Calculated properties

At the r2SCAN meta-GGA level, RhNi (No. 141) shows an atomic volume of 12 Å^3/atom.

According to r2SCAN meta-GGA, V2RhSb3 (R-3c) has an atomic volume of 21 Å^3/atom.

According to r²SCAN+U, CuNiTe$_2$O$_6$ (No. 14) has an atomic volume of 12 Å^3/atom.

According to r²SCAN+D4, niobium tetrabromide (No. 12) has an atomic volume of 30 Å^3/atom. In experiments on it, the volume is 28.93 Å³/atom (298 K, diffraction).

According to r2SCAN meta-GGA, Ni$_3$HfB$_2$ (No. 180) has an atomic volume of 10 Å^3/atom.

According to r2SCAN meta-GGA, Ni$_2$LuB$_2$ (No. 139) (NSP calculation) has an atomic volume of 11 Å^3/atom.

At the r2SCAN meta-GGA level, Mn$_2$Bi$_2$Se$_5$ (No. 164) shows an atomic volume of 26 Å^3/atom.

According to DFT (PBEsol), PbK$_4$O$_3$ (No. 9) has an atomic volume of 22 Å^3/atom. In experiments on PbK4O3 (Pbca), the volume is 21.81 Å³/atom (diffraction).

At the r2SCAN meta-GGA level, Li2ThTeO6 (P21) shows an atomic volume of 13 Å^3/atom.

At the DFT (PBEsol) level, Pd$_2$OsZr$_6$ (No. 189) shows an atomic volume of 20 Å^3/atom.

At the r2SCAN meta-GGA level, YPtSi (P213) shows an atomic volume of 20 Å^3/atom.

At the DFT (PBE) level, LiRuSn4 (I4/mcm) shows an atomic volume of 21 Å^3/atom. Experiment gives it a volume of 20.43 Å³/atom (diffraction).

According to DFT (PBE), lithium platinate (No. 12) has an atomic volume of 10 Å^3/atom.

According to r2SCAN meta-GGA, aluminum oxyhydroxide (No. 43) has an atomic volume of 7 Å^3/atom. When AlO(OH) (Pnma) is measured, the volume is 7.38 Å³/atom (diffraction).

According to r²SCAN+rVV10, SbAsBr5F3 (P1) has an atomic volume of 28 Å^3/atom.

According to optB86b-vdW, TmHCl$_2$ (No. 194) has an atomic volume of 19 Å^3/atom.

According to HSEsol, Lu$_2$SeS$_2$ (No. 71) has an atomic volume of 25 Å^3/atom.

According to r²SCAN+rVV10, Hf5Sn2Te2S10 (C2/m) (no spin) has an atomic volume of 25 Å^3/atom.

At the r2SCAN meta-GGA level, Pb$_2$Tl$_2$Pd (No. 128) shows an atomic volume of 27 Å^3/atom.

According to DFT (PBE), CsSnF3 (R3m) has an atomic volume of 24 Å^3/atom. When CsSnF3 (P21/c) is measured, the volume is 22.72 Å³/atom (296 K, diffraction).

According to r2SCAN meta-GGA, barium manganese carbonate (No. 148) has an atomic volume of 13 Å^3/atom.

According to DFT (PBE), U$_3$Sb$_4$Te$_2$ (No. 71) has an atomic volume of 30 Å^3/atom.

According to r²SCAN+rVV10, Pb$_3$F$_{10}$ (No. 12) has an atomic volume of 19 Å^3/atom.

According to r²SCAN+rVV10, VCrLiTe$_3$ (No. 148) has an atomic volume of 23 Å^3/atom.